First-principles data

CaGa2S4 (space group P21/c, #14) by r2SCAN meta-GGA -> formation energy from the elements -1.31 eV/atom
C32H30Cu2N6O6 (space group P-1) by HSE06 hybrid DFT -> maximum absolute site-projected moment within Cu spheres 0.70 μB
AgZn4Al (space group C2/c) by r2SCAN meta-GGA -> average QTAIM charge of Ag -0.71 e, average QTAIM charge of Zn -0.07 e, average QTAIM charge of Al 0.98 e
C16H16BeN2O3 (space group P-1) by r²SCAN+rVV10 -> hole mass mh at 3° off the b-axis 4.4 m_0, mh* at 20° from [111] 25 m_0
Sc8AsSe3S4 (space group R-3m, #166) by r2SCAN meta-GGA -> elastic stiffness constant C11 163 GPa, elastic stiffness constant C12 53.1 GPa, elastic stiffness constant C13 68.5 GPa, elastic stiffness constant C33 156 GPa, elastic stiffness constant C44 76.0 GPa, elastic stiffness constant C14 -26.8 GPa
AcScWO6 (space group P-31c, #163) by r²SCAN shifted to the HSE06 gap -> lowest photon energy with direct absorption coefficient α_dir ≥ 1 μm⁻¹ 5.14 eV, calculated onset energy in excess of the band gap Eg 0.29 eV, lowest photon energy with direct absorption coefficient α_dir ≥ 10 μm⁻¹ 5.32 eV, direct contribution to the absorption coefficient at 589 nm 0.00 per μm, limiting efficiency of a 0.5-micrometre-thick solar cell based on the direct absorption spectrum 0.0 %
YCd4O(BO3)3 (space group Cm, #8) by r2SCAN meta-GGA -> energy offset between the first and second valence bands 0.17 eV
Mg2SnGeN4 (space group Pmn21, #31) by HSE06 hybrid DFT -> calculated Eg (direct) 2.73 eV, calculated band gap with SOC 2.73 eV, calculated minimum direct band gap with spin-orbit coupling 2.73 eV
NiAl (space group C2/m, #12) by r2SCAN meta-GGA -> formation energy from the elements -0.59 eV/atom; vs expt.: NiAl (Pm-3m): formation enthalpy -120 kJ/mol (give or take 0.041, by oxide melt solution calorimetry)
Rb3WH7 (space group Fmm2) by HSE06 hybrid DFT -> calculated Eg (direct) 2.73 eV
BiMgNi2O6 (space group R3) by r²SCAN+U -> DOS at EF 0.20 per eV per atom
D022 ZrAl3 (space group I4/mmm) by r2SCAN meta-GGA -> abs. cross section per particle volume (small sphere in water, 400–700 nm) 8.3 μm²/μm³, abs. cross section per particle volume (small sphere in water, 700–1350 nm) 5.9 μm²/μm³